compound  space group  system  functional  remark  result  observed
monoclinic Mn₃ZnS₂Te₂  Pm  +2.4% shear strain between [001] and [010]  HSE06  -  largest local magnetic moment (spin contribution) 4.526 Bohr magnetons; total energy per atom referenced to zero strain 0.582 meV/atom; shear stress component 0.292 GPa  -
rhombohedral Ba₂NF  R-3m  -  r²SCAN  -  C33 73.09 GPa; C44 24.77 GPa; Poisson's ratio (Hill) 0.293; polycrystalline longitudinal sound velocity 3.938 km s⁻¹; transverse acoustic velocity v_T in polycrystalline form 2.132 km s⁻¹; elastic Debye temperature θ_D 249.5 K  -
hexagonal Ti₃SnN₂  P6₃/mmc  -  PET-MAD-S 1.6 (machine-learned potential)  -  bulk modulus B_0 162 GPa  -
rhombohedral Lu₄S  R-3m  -  MS1  -  electronic DOS in a window of about ±0.2 eV centered on the Fermi energy 1.073 states/eV per atom  -
B2Al4P5As  P3m1  +1.5% biaxial strain in the (0001) plane, other dimensions held  r²SCAN  -  lowest optical phonon frequency at Γ (imaginary shown as negative) 63.63 1/cm  -
tetragonal Hf₃Ni  P4/mmm  -  MACE-MPA-0 (machine-learned potential)  -  heat of formation -0.2 eV per atom  -
monoclinic ZrTiV₁₀  C2/m  -  PBEsol  -  volume per atom 14 Å³ per atom  -
rhombohedral AlBAs₂  R3m  -3% uniaxial strain along [1-100]  r²SCAN  -  lowest optical phonon frequency at Γ (imaginary shown as negative) 93.34 1/cm  -
tetragonal CoAg₂SnTe₄  I-42m  -  PBEsol+SOC  not the ground state  magnetization M 0.3 μ_B/atom  -
orthorhombic Cd₄SeS₃  Amm2  -  r²SCAN  -  average distance d_avg from Se to the 4 nearest atoms 2.640 Å  -
Mg5CdO6  Amm2  -  r²SCAN  without LO-TO splitting  top zone-centre optical mode 657 1/cm  -
tetragonal PtRh₄Ti₅  P4/mmm  -  r²SCAN  -  heat of formation -0.8 eV per atom  -
tetragonal MgMo₂Si₂  P4/mbm  -  PET-OMat-S (machine-learned potential)  -  lowest optical phonon frequency at Γ (imaginary shown as negative) 143.5 1/cm  -
monoclinic BeCdSe₂  Cm  -  r²SCAN  -  a 13.07 Å; lattice constant b 3.915 Å; length of lattice vector c 7.058 Å; ρ_calc 5.198 g/cm3; mean NN distance 2.342 Å; angle between the a and c axes of the conventional cell 98.60 degrees  -
hexagonal zinc telluride  P6₄22  +2.25% shear strain between [0001] and [1-100]  PBEsol  without LO-TO splitting  top zone-centre optical mode 202 1/cm  unstrained ZnTe (F-43m): highest zone-centre phonon = 176.8 cm⁻¹ (inelastic neutron scattering at room temperature)
cubic Na₃AgBr₃I  Pm-3m  -  vdW-DF-cx  -  volume per atom 27 Å³ per atom  -